Simulation summary

compound  space group  case  experimental value  method  remark  result
PbAl2SnO6  Amm2  -  -  r2SCAN meta-GGA  -  volumetric mass density 6.995 g cm⁻³; mean nearest-neighbour distance 1.911 Å; a-axis lattice constant 3.410 Å; cell parameter along the b axis 7.416 Å; Al–neighbour distance averaged over the 5 closest atoms 1.859 Å
CuRhS2  R-3m  -  -  rev-vdW-DF2  -  atomic volume 18.2 Å³/atom
Ba2HgO2Cl2  C2/m  -  -  HSE06 hybrid DFT  -  theoretical minimum direct band gap 5.544 eV
TaAgZn2  P4mm  -  -  PET-OMat-S (machine-learned potential)  -  bulk modulus K 112 GPa
CuNb2O6  P-1  -  CuNb2O6 (phase not stated): band gap 1.9 eV  r2SCAN meta-GGA  not the ground state  theoretical energy gap 1.16 eV
Cu4SeO  P-43m  -  -  vdW-DF3-opt1  -  max. Γ phonon freq. (computed cell) 608.0 cm-1
In4PSb3  R3m  (0001) plane strained biaxially by -3%  -  HSE06 hybrid DFT  -  D(E) averaged from about 0.2 eV below to about 0.2 eV above EF 0.027 states/eV per atom; elastic strain energy 19.51 meV per atom; half-trace of the in-plane stress tensor (compression negative) -3.317 GPa
HfTaF6  Fm-3m  -  -  SevenNet-l3i5 (machine-learned potential)  -  atomic volume 18.2 Å³/atom
Ta2TiSiC4  P3m1  -  -  HSE06 hybrid DFT  -  elastic stiffness c33 361.5 GPa; elastic stiffness c44 62.58 GPa; νH 0.319; polycrystalline longitudinal sound velocity 6.374 km s⁻¹; polycrystalline shear wave velocity 3.284 km s⁻¹; Debye temperature from elastic wave velocities 467.6 K
CdBi3N  Pm-3m  -  -  r2SCAN meta-GGA  -  D(E) averaged from about 0.2 eV below to about 0.2 eV above EF 0.609 states/eV per atom
Ge4MgSSe4  R3m  -  -  MACE-MPA-0 (machine-learned potential)  without LO-TO splitting  highest-frequency Γ mode without LO–TO splitting 244 cm-1
Cs2Au2Zn2TeSe3  Cm  -  -  r2SCAN+D4  -  formation energy from the elements -0.81 eV atom⁻¹
chalcopyrite MgSiAs2  -  (110) plane strained biaxially by -3%  unstrained MgSiAs2 (I-42d): band gap 1.83 eV  sX-LDA  -  theoretical energy gap 1.26 eV
TaW2  Cmme  -  -  PET-OMat-S (machine-learned potential)  -  atomic volume 16.8 Å³/atom
TlCu3O2  P2  -  -  PBEsol+U  -  theoretical minimum direct band gap 0.291 eV
Ca2HfZrP4  P2/m  -  -  r2SCAN meta-GGA  -  Debye temperature from elastic wave velocities 429.1 K